formula; symmetry; system; method; remark; result; lab value
Nb2Rh3Ni3 intermetallic; Pmmm, #47; Rh_Ni^{0} (next to 4 Nb, 2 Ni and 6 Rh), 32-atom host supercell; DFT-r2SCAN; -; density of states within about 0.4 eV of the Fermi energy 0.618 states/eV per atom; -
MgHf3Pd4 intermetallic; P4/mmm, #123; Hf_Pd^{0}, 32-atom host supercell; DFT-r2SCAN; -; density of states within about 0.4 eV of the Fermi energy 0.774 states/eV per atom; -
La2Pd3RuGe4; P-4m2; -; DFT-HSE06; -; density of states within about 0.4 eV of the Fermi energy 0.357 states/eV per atom; -
MgRu2Ge2; P4/mbm; neutral Ru-on-Mg antisite, 30-atom cell; DFT-HSE06; -; density of states within about 0.4 eV of the Fermi energy 0.327 states/eV per atom; -
Sr2AgCu3Sb4 (strontium silver copper antimonide); P-4m2, #115; Vac_Cu^{0} (5-fold site), 30-atom host supercell; DFT-HSE06; -; density of states within about 0.4 eV of the Fermi energy 0.303 states/eV per atom; -
V2CoPd; P4/mmm; Ag substituting for Pd, 1 in 8; r2SCAN+SOC; -; density of states within about 0.4 eV of the Fermi energy 0.986 states/eV per atom; -
Mn3FeSi4 (manganese iron silicide); R3, #146; -; rSCAN; -; "density of states within about 0.4 eV of the Fermi energy 0.421 states/eV per atom; spin polarization near EF -44.72 %; largest atomic spin magnetic moment 2.202 μ_B"; -
Ba2Au4GaGe3; P-4m2; -; SG4; -; density of states within about 0.4 eV of the Fermi energy 0.481 states/eV per atom; -
BiMn7O12; Cm; -; DFT-PBEsol; -; "density of states within about 0.4 eV of the Fermi energy 0.461 states/eV per atom; spin polarization near EF -25.04 %; largest atomic spin magnetic moment 3.417 μ_B"; -
NbWTi2O8 (niobium tungsten titanium oxide); Cmm2, #35; Vac_Ti^{0} (site 1 of 2), 24-atom host supercell; SG4; -; density of states within about 0.4 eV of the Fermi energy 0.257 states/eV per atom; -
phi-AgIn2; I4/mcm; Na substituting for Ag, 25% Na; TM; -; density of states within about 0.4 eV of the Fermi energy 0.383 states/eV per atom; -
MgPt8 intermetallic; I4/mmm, #139; -; DFT-HSE06; -; density of states within about 0.4 eV of the Fermi energy 0.727 states/eV per atom; -
Pd2BiTe3 (palladium bismuth telluride); P-3m1, #164; I_Te, 1 in every 18 substituted; optB88-vdW; -; density of states within about 0.4 eV of the Fermi energy 0.489 states/eV per atom; -
Sc5RuAu4; P4/mmm; Lu substituting for Sc (site 1 of 3), 20% Lu; WC; -; density of states within about 0.4 eV of the Fermi energy 0.669 states/eV per atom; -
Hf3ZrC2N2; R3m; neutral C vacancy (next to 6 Hf), 32-atom cell; r2SCAN+SOC; -; density of states within about 0.4 eV of the Fermi energy 0.239 states/eV per atom; -
Pt2In3 intermetallic; P-3m1, #164; Ag_Pt, doped with 5.56% silver; DFT-r2SCAN; -; density of states within about 0.4 eV of the Fermi energy 0.223 states/eV per atom; -
PtAu2Zn intermetallic; P4mm, #99; -; DFT (LDA); -; "density of states within about 0.4 eV of the Fermi energy 0.305 states/eV per atom; Voigt–Reuss–Hill shear modulus 43.72 GPa; E_VRH 122.4 GPa; C11 278.8 GPa; C12 141.2 GPa; C13 192.1 GPa"; -
MgLa2CoC (magnesium lanthanum cobalt carbide); P4/mmm, #123; P_C, 1 in every 6 substituted; DFT-r2SCAN; -; density of states within about 0.4 eV of the Fermi energy 0.681 states/eV per atom; -
manganese aluminum boride MAB phase; -; -; DFT-r2SCAN; -; "density of states within about 0.4 eV of the Fermi energy 0.398 states/eV per atom; spin polarization near EF 38.09 %; largest atomic spin magnetic moment 0.519 μ_B"; ordered moment = 0.71 μB (for Mn, 1.6 K, neutron powder diffraction)
WInO4; P21/c; S substituting for O (2-fold site), 1 in 16; DFT-PBEsol; -; density of states within about 0.4 eV of the Fermi energy 0.346 states/eV per atom; -
ZrTiSe3Te; P3m1, #156; Hf_Ti, 1 in every 4 substituted; HSE12s; doubtful; density of states within about 0.4 eV of the Fermi energy 0.143 states/eV per atom; -
HfZr3Se6Te2; P3m1; -; HSE06+D3(BJ); -; density of states within about 0.4 eV of the Fermi energy 0.132 states/eV per atom; -
Pt5CuP (platinum copper phosphide); P4/mmm, #123; Vac_Pt^{0} (12-fold site), 28-atom host supercell; DFT-PBEsol; -; density of states within about 0.4 eV of the Fermi energy 0.682 states/eV per atom; -
ScIr6Si4 (scandium iridium silicide); P-6m2, #187; Vac_Ir^{0} (4-fold site), 33-atom host supercell; DFT-r2SCAN; -; density of states within about 0.4 eV of the Fermi energy 0.317 states/eV per atom; -
Y9AgPd5Cu3 intermetallic; Cm, #8; closely spaced dopants; DFT-r2SCAN; -; density of states within about 0.4 eV of the Fermi energy 0.633 states/eV per atom; -
FeCoSn4 intermetallic; I422, #97; Vac_Sn^{0}, 24-atom host supercell; DFT-r2SCAN; -; "density of states within about 0.4 eV of the Fermi energy 0.560 states/eV per atom; spin polarization near EF -32.88 %; largest atomic spin magnetic moment 2.663 μ_B"; -
Ta3TiV2C6; P3m1; B substituting for C (site 2 of 6), 1 in 24; HISS; doubtful: the cells may differ in a second way, such as a distortion that only some of them made, so their differences needn't come from the stated change; density of states within about 0.4 eV of the Fermi energy 0.255 states/eV per atom; -
V2Zn3HgGa2; Fmmm; -; DFT-HSE06; -; "density of states within about 0.4 eV of the Fermi energy 0.248 states/eV per atom; Voigt–Reuss–Hill shear modulus 68.30 GPa; E_VRH 173.2 GPa; max. Γ phonon freq. (computed cell) 284.0 cm⁻¹; energy relative to the composition-weighted average of VZn2Ga and VHg2Ga in their P4/mmm forms 23.32 meV per atom; polycrystalline Poisson's ratio ν (Hill average) 0.268"; -
ZrMoZn4 intermetallic; F-43m, #216; Zn_Zr^{0}, 24-atom host supercell; HSE12; -; density of states within about 0.4 eV of the Fermi energy 0.421 states/eV per atom; -
HfZr3NbN5 (hafnium zirconium niobium nitride); R3m, #160; -; r2SCAN+D3(BJ)-ATM; -; density of states within about 0.4 eV of the Fermi energy 0.324 states/eV per atom; -
CaPd2Zn2 intermetallic; I4/mmm, #139; -; rMS-RPBEl; -; density of states within about 0.4 eV of the Fermi energy 0.326 states/eV per atom; -
Ru2PtGa3 intermetallic; P4/mmm, #123; Vac_Pt^{0}, 24-atom host supercell; DFT-HSE06; -; density of states within about 0.4 eV of the Fermi energy 0.268 states/eV per atom; -